DFT results

## MnO3Ti-I, start: HSE06
G0W0 from HSE06 results
bandgap from single-shot GW on top of HSE06: 4.19 eV
G0W0/HSE06 lowest spin-allowed direct bandgap: 4.25 eV
splitting between majority- and minority-spin conduction band edges in HSE06-based G0W0: 0.00 eV
splitting between majority- and minority-spin valence band edges in HSE06-based G0W0: 0.00 eV

## sodium manganese selenide (Na2MnSe2) (Ibam), start: HSE06
G0W0 from HSE06 results
bandgap from single-shot GW on top of HSE06: 3.86 eV
G0W0/HSE06 lowest spin-allowed direct bandgap: 3.87 eV
splitting between majority- and minority-spin conduction band edges in HSE06-based G0W0: 0.00 eV
splitting between majority- and minority-spin valence band edges in HSE06-based G0W0: 0.00 eV

## Co3F4O2 (P21/c), start: HSE06
G0W0 from HSE06 results
bandgap from single-shot GW on top of HSE06: 2.63 eV
G0W0/HSE06 lowest spin-allowed direct bandgap: 2.68 eV
splitting between majority- and minority-spin conduction band edges in HSE06-based G0W0: 0.00 eV
splitting between majority- and minority-spin valence band edges in HSE06-based G0W0: 0.00 eV

## defect chalcopyrite Ga2MnS4, start: HSE06
G0W0 from HSE06 results
bandgap from single-shot GW on top of HSE06: 4.20 eV
G0W0/HSE06 lowest spin-allowed direct bandgap: 4.20 eV
splitting between majority- and minority-spin conduction band edges in HSE06-based G0W0: 0.00 eV
splitting between majority- and minority-spin valence band edges in HSE06-based G0W0: 0.00 eV
measured: band gap = 3.47 eV (single crystal, in the basal plane, spectroscopic ellipsometry)